Simulation summary

Formula & Space group & Method & Result & measured \\
\hline
cubic perovskite barium iridate & - & MS2 & sound velocity, longitudinal 5.46 km/s; transverse acoustic velocity 2.88 km/s; Debye temperature θ$_{D}$ 408 K & BaIrO3 (3C): Debye temperature 335 K (calorimetric, low-temperature specific heat) \\
Ti2AlC MAX phase & P63/mmc & r2SCAN meta-GGA & sound velocity, longitudinal 8.80 km/s; Debye temperature θ$_{D}$ 755 K & longitudinal speed of sound 8500 m/s (211 MAX phase), Debye temperature 732 K (polycrystal, from elastic constants, ultrasonic speeds of sound) \\
LaCoGe3 & I4mm & vdW-DF-cx & sound velocity, longitudinal 4.95 km/s; transverse acoustic velocity 2.81 km/s; Debye temperature θ$_{D}$ 353 K & - \\
body-centered cubic vanadium & - & MS2 & sound velocity, longitudinal 5.79 km/s; transverse acoustic velocity 1.50 km/s; Debye temperature θ$_{D}$ 165 K & longitudinal speed of sound 6025 m/s (polycrystal), transverse speed of sound 2.785 km/s (polycrystal, ultrasonic), Debye temperature 390 K (bcc, 298 K, calorimetric) \\
AlB2-type chromium diboride & No. 191 & r2SCAN meta-GGA & sound velocity, longitudinal 9.69 km/s; transverse acoustic velocity 6.15 km/s; Debye temperature θ$_{D}$ 1003 K & Debye temperature 570 K (calorimetric, low temperature, acoustic modes only convention, low-temperature heat capacity) \\
CsCl-type TmCd & - & r2SCAN+D3 & sound velocity, longitudinal 3.46 km/s; transverse acoustic velocity 1.88 km/s; Debye temperature θ$_{D}$ 211 K & - \\
antiperovskite MgNi$_{3}$C & - & optB88-vdW & sound velocity, longitudinal 6.19 km/s; transverse acoustic velocity 2.83 km/s; Debye temperature θ$_{D}$ 412 K & Debye temperature 280 K (cubic anti-perovskite) \\
NaCl-type rubidium bromide & - & LAK & sound velocity, longitudinal 2.88 km/s; transverse acoustic velocity 1.54 km/s; Debye temperature θ$_{D}$ 139 K & longitudinal speed of sound 2.585 km/s (rock salt, single crystal, 295 K, Hill average of single-crystal constants, ultrasonic pulse), transverse speed of sound 1.387 km/s (rock salt, single crystal, 295 K, Hill average of single-crystal constants, ultrasonic pulse), Debye temperature 131 K (calorimetric, limit T to 0 K) \\